DFT results

| Crystal | Space group | Case | Method | Remark | Result | lab value |
|---|---|---|---|---|---|---|
| Si4Sn3Ge | P-43m | - | DFT (PBE) | - | density of states within about 0.4 eV of the Fermi level 0.038 states/eV per atom; shear modulus (Hill average) 39.86 GPa; Young's modulus (Hill average) 97.48 GPa; highest zone-centre vibration of the computed cell 347.4 cm⁻¹; energy of mixing from SiGe and SiSn in the F-43m structure 23.84 meV/atom; Poisson's ratio (Hill average) 0.223 | - |
| Ga4Al2P3As3 | #8 | - | WC | - | calculated widest gap near the Fermi level 0.913 eV; calculated gap between filled and empty levels 0.913 eV | - |
| BaH2(010) surface | #62 | 10.3 Å thick film | DFT (PBEsol) | - | surface energy 0.53 J/m² | - |
| chalcopyrite CdGeAs2(110) surface | - | 8.4 Å thick film | DFT (PBEsol) | - | electron affinity 4.43 eV | - |
| C | #166 | nanosheet, number of layers: 5 | optB88-vdW | - | work function 4.47 eV | C (graphene monolayer, P63/mmc): work function = 4.63 eV (monolayer, ultraviolet photoelectron spectroscopy) |
| Sc5InN6 | #65 | Ti_Sc center (site 1 of 3), 1 in every 10 substituted | DFT (r2SCAN) | - | lattice constant a 4.512 Å; lattice constant b 13.57 Å; lattice constant c 4.502 Å; mean distance from the doped site to its 6 nearest neighbours 2.178 Å; change in volume per atom -1.710 % | - |
| Si2GeSn | #156 | Bi_Ge center, 1 in every 9 substituted | DFT (PBE) | doubtful: it includes the strain energy of another functional's geometry | substitution energy 1.32 eV | - |
| IrSn4 | #68 | - | PET-OMAD-S (machine-learned potential) | - | volume 22.7 Å³ per atom | IrSn4 (I41/acd): volume = 22.66 Å³/atom (diffraction) |
| KCaCO3F(11-20) surface | #187 | 5.2 Å thick film | vdW-DF-cx | - | calculated band gap 4.41 eV | - |
| Ga2AlAs3 | #8 | ε_biaxial = -1%, strain plane (001) | DFT (r2SCAN) | - | calculated widest gap near the Fermi level 1.497 eV; calculated gap between filled and empty levels 1.497 eV | - |
| Ni3Sn4(001) surface | #12 | 10.2 Å thick film | DFT (LDA) | - | work function 4.51 eV | - |
| Ge2SiN4 | I-42d | neutral N vacancy, 28-atom cell | PBE+D3(BJ) | - | net spin moment of the cell 0.998 μB; largest spin moment on one atom 0.417 μB | - |
| tetragonal BaTiO3 | - | - | DFT (PBE) | - | volume 13.5 Å³ per atom | volume = 12.86 Å³/atom (diffraction) |
| SiGe | #4 | neutral V_Ge center (site 5 of 8), 32-atom supercell | DFT (r2SCAN) | - | mean outward shift of the defect site's first shell of neighbours -0.193 Å; largest shift of a host atom 0.317 Å | - |
| InAl2PAs2(100) surface | #119 | 8.1 Å thick film | HSE06@PBE | - | calculated band gap 1.66 eV | - |
| CdCl2 | #166 | nanosheet, number of layers: 2 | r2SCAN+D4 | doubtful | hole mass (harmonic mean over directions) 1.171 m_e | - |
| Zn2SnGeO6 | R3 | In substituting for Ge, 1 in 4 | WC | doubtful | net spin moment of the cell 0.001 μB; largest spin moment on one atom 0.000 μB | - |
| L12 Cu3Au | Pm-3m | (111) surface, 8.8 Å film | DFT (PBE) | - | calculated band gap 0.00 eV | bulk Cu3Au (Pm-3m): band gap = 0 eV (a metal, no gap) |
| anti-CdCl2-type Cs2O(11-20) surface | - | 6.2 Å thick film | DFT (r2SCAN) | - | calculated smallest direct gap 1.131 eV | bulk Cs2O (R-3m): smallest direct gap = 2.2 eV (powder, 4.2 K, optical absorption) |
| Fe8Co4Ni3Pd | #25 | - | DFT (PBEsol) | - | density of states within about 0.4 eV of the Fermi level 1.175 states/eV per atom; spin polarisation near the Fermi level -22.62 %; largest spin moment on one atom 2.599 μB | - |
| Mo3Ni(111) surface | #221 | 8.8 Å thick film | DFT (PBEsol) | - | mean distance to the nearest neighbour 2.636 Å; distance between the film's outermost nuclei 6.505 Å; shortest distance between two atoms 2.622 Å | - |
| In2SbAs | #115 | - | DFT (PBE) | doubtful: the k-mesh, or the interpolation on it, may be too coarse | shear modulus (Hill average) 18.70 GPa; Young's modulus (Hill average) 48.83 GPa; Poisson's ratio (Hill average) 0.305; longitudinal speed of sound in a polycrystal 3.546 km/s; transverse speed of sound in a polycrystal 1.877 km/s; elastic Debye temperature 194.1 K | - |
| CuPt-ordered InGaSb2 | - | -1.5% biaxial strain in the (0001) plane ({111} of the parent cubic lattice) | DFT (PBEsol) | - | lattice constant a 4.400 Å; lattice constant c 22.14 Å | - |
| PbFBr | P4/nmm | - | rev-vdW-DF2 | - | lattice constant a 4.188 Å; lattice constant c 7.621 Å; density 7.603 g/cm³; mean distance to the nearest neighbour 2.773 Å; mean spacing of the layers 7.621 Å | a = 4.18, c = 7.59 Å (PbFCl type) |